When Ca$_2$SnPbAsP [P4mm, No. 99] (SL with (m, n) = (1, 1)) is calculated with r²SCAN+D3(BJ), the calculated band gap is 0.00 eV.
When Cr$_2$B$_3$ [Cmcm, No. 63] is calculated with optPBE-vdW, the DOS within ~0.4 eV of E$_F$ is 0.662 states/eV per atom.
When Ti2MgZnGa2 [P-6m2] (1 + 1 superlattice) is calculated with PET-MAD-S 1.6 (machine-learned potential), the formation energy per atom is -0.26 eV/atom.
When Au6CuPdIn2 [P3m1] (1 + 1 superlattice) is calculated with r²SCAN-L, the DOS within ~0.4 eV of E$_F$ is 0.351 states/eV per atom.
When W3Pb [Pm-3n] is calculated with r2SCAN, the volume is 17.3 Å^3/atom.
We ran AM05 on Cr$_4$CoRh [F$\bar{4}$3m, No. 216] (SL with (m, n) = (1, 1)) and found that its calculated band gap is 0.00 eV.
When CoNi [P4/nmm, No. 129] (SL with (m, n) = (4, 4)) is calculated with r2SCAN, the DOS within ~0.4 eV of E$_F$ is 0.962 states/eV per atom, the spin polarization near E$_F$ is -73.38 % and the maximum local spin moment is 1.952 μB. Experiment gives CoNi (alloy, Fm-3m) an ordered moment of 1.8 μB (for Co, neutron diffuse scattering).
When MnCo$_2$Sn [P4/mmm, No. 123] is calculated with PBEsol, the formation energy per atom is -0.03 eV/atom. When MnCo2Sn (Fm-3m) is measured, the formation enthalpy is -62.41 kJ/mol, or -0.1617 eV/atom (powder, 298 K, high-temperature direct synthesis calorimetry).
When KTiO$_3$ [C2/m, No. 12] is calculated with PBEsol (remark: doubtful), the directionally averaged hole effective mass (harmonic mean) is 3.093 mₑ.
We ran PBEsol on ZrTiNb$_4$Cd$_2$ [Pmmm, No. 47] (SL with (m, n) = (2, 2)) and found that its formation energy per atom is 0.09 eV/atom.
We ran r2SCAN on MnPtNi$_2$ [I$\bar{4}$m2, No. 119] (remark: not the ground state) and found that its crystallographic density D$_x$ is 12.00 g/cm^3, its average nearest-neighbor distance ⟨d$_{NN}$⟩ is 2.616 Å, its lattice parameter a is 3.716 Å, its lattice parameter c is 7.365 Å and its average distance d$_{avg}$ from Mn to the 12 nearest atoms is 2.620 Å.
We ran r²SCAN+rVV10 on MnSeS [P3m1, No. 156] (SL with (m, n) = (3, 3)) and found that its formation energy per atom is -0.76 eV/atom.
We ran PBEsol on MnAg4ZnAl2 [P4/mmm] and found that its volume is 15.5 Å^3/atom.
When SrAuPb$_2$ [Cmcm, No. 63] is calculated with PBEsol, the formation energy per atom is -0.39 eV/atom.
We ran PBEsol on ErIrGe$_3$ [I4mm, No. 107] and found that its formation energy per atom is -0.63 eV/atom.
We ran TM on Mn$_2$Fe$_4$SiGe [P4/mmm, No. 123] (SL with (m, n) = (1, 1)) and found that its magnetic moment per atom is 1.45 Bohr magnetons per atom.